First-principles data

HoAuPb [F4̄3m] by r²SCAN => volume 25.7 Å^3/atom [lab value: volume 25.27 Å³/atom (diffraction)]
NaBiO₃ [Pm3̄m] by r²SCAN => volume 14.1 Å^3/atom [lab value: NaBiO3 (R-3): volume 14.30 Å³/atom (diffraction)]
Sr₃Ru(CN)₄ [P1] by r²SCAN+rVV10 => volume 17.1 Å^3/atom
LuSbSe [P4/nmm] by rev-vdW-DF2 => volume 24.3 Å^3/atom
K₂MoAs₂ [R3̄], nonmagnetic calculation by r²SCAN => volume 27.8 Å^3/atom
Ba₃Ge₂O₄Te₃ [R3m] by r²SCAN => volume 26.5 Å^3/atom
TiPtZn₂ [F4̄3m] by r²SCAN => volume 14.5 Å^3/atom
cubic ZrAl₃ by r²SCAN => volume 17.1 Å^3/atom [lab value: ZrAl3 (I4/mmm): volume 17.34 Å³/atom (diffraction)]
Cd(OH)2 [Cm] by r²SCAN+rVV10 => volume 9.8 Å^3/atom [lab value: volume 9.85 Å³/atom (diffraction)]
GaN₄O₄F₇ [P1] by r²SCAN+D4 => volume 13.0 Å^3/atom
Sc₂CCl [P6₃/mmc] by r²SCAN+rVV10 => volume 15.6 Å^3/atom
KHgPb [P63/mmc] by r²SCAN => volume 31.3 Å^3/atom
NaCl-type CuCl by B3LYP => volume 18.2 Å^3/atom [lab value: CuCl (P63mc): volume 21.25 Å³/atom (diffraction)]
CsTaO3 [Pm-3m] by r²SCAN => volume 13.9 Å^3/atom
AgC₂O₂ [C2/m] by r²SCAN => volume 13.0 Å^3/atom
berlinite (AlPO4) [P3121] by r²SCAN => volume 12.9 Å^3/atom [lab value: volume 12.89 Å³/atom (diffraction)]
YAsSe [Pnma] by r²SCAN => volume 22.4 Å^3/atom
TlPbTe₂Cl₂ [P4mm] by r²SCAN+rVV10 => volume 29.8 Å^3/atom
Sr(SCN)2 [P-4m2] by r²SCAN => volume 20.6 Å^3/atom [lab value: Sr(SCN)2 (C2/c): volume 19.12 Å³/atom (diffraction)]
Zn₂PCl [P3m1] by r²SCAN+rVV10 => volume 22.0 Å^3/atom
Na₂Si₂O₅ [R32] by r²SCAN => volume 14.2 Å^3/atom [lab value: Na2Si2O5 (P21/c): volume 13.09 Å³/atom (diffraction)]
P2O3 [Fdd2] by HSE06 => volume 18.6 Å^3/atom [lab value: P2O3 (P21/m): volume 16.60 Å³/atom (diffraction)]
CdAs [Pbca] by r²SCAN+D4 => volume 23.6 Å^3/atom
Sr₃YRhO₆ [R3̄c] by r²SCAN => volume 14.2 Å^3/atom
LiMg2Zr [P4/mmm] by PBE => volume 21.4 Å^3/atom
Sr₄CaO(O₂)₄ [I4/mmm] by HSE06 => volume 14.1 Å^3/atom
K₂Na₂SrP₂ [R3̄m] by r²SCAN+rVV10 => volume 27.1 Å^3/atom
Li₂PdF₄ [P1̄] by vdW-DF-cx => volume 13.2 Å^3/atom
HfCrAl6 [Cmmm] by PBE => volume 15.9 Å^3/atom
Cu₃Be₂H [I4̄m2] by r²SCAN => volume 9.0 Å^3/atom
LaAlSi [I4₁md] by r²SCAN => volume 22.9 Å^3/atom
Ag₇(PO₄)Te₂ [R3] by HSE06 => volume 22.6 Å^3/atom